Computed values

Within DFT-HSE06, AuMoV2 in P4/nmm is found to have a DOS within ~0.2 eV of E_F of 0.560 states/eV per atom.
Within optPBE-vdW, Sn8CuCo in C222 (fixed CuPtSn8 cell) is found to have a DOS within ~0.2 eV of E_F of 0.474 states/eV per atom.
CdBe4S2Se3 in Imm2 was studied in DFT-PBEsol, where its bulk modulus equals 79 GPa.
Within LAK, AgScSSe in R3m is found to have a hole conductivity effective mass (directional harmonic mean) of 0.482 m_0.
Within DFT-r2SCAN, ordered SrS0.2Se0.8 in I4/mmm (pressurized to 1 GPa) is found to have a wavenumber of the lowest-lying optical phonon at the Brillouin zone centre (negative if imaginary) of 43.98 1/cm.
LaMg2Ca in Fm-3m was studied in OFR2, where its heat of formation equals -0.12 eV/atom.
Lu2S in P4/nmm was studied in SG4, where its DOS within ~0.2 eV of E_F equals 0.625 states/eV per atom.
magnesium germanium diphosphide in I-42d was studied in DFT-HSE06, where its computed bandgap energy equals 2.13 eV. Experimentally, MgGeP2 (sphalerite, F-43m) has a band gap of 2.0 eV.
ordered Ga0.75Al0.25N in Pmm2 was studied in DFT-r2SCAN, where its atomic volume equals 11.1 Å3/atom.
Zn2Pt6N in Fm-3m (fixed Ni6Zn2N cell) was studied in DFT-r2SCAN, where its computed bandgap energy equals 0.00 eV.
Within DFT-PBEsol, ZnFeOsTa in Imm2 is found to have a net magnetic moment μ of 0.19 μB/atom.
Within PET-OMat-S (machine-learned potential), carborundum in C2/m (-2.4% [100] uniaxial strain) is found to have an atomic volume of 10.8 Å3/atom. In experiments on unstrained SiC (R3m), the volume is 10.33 Å³/atom (diffraction).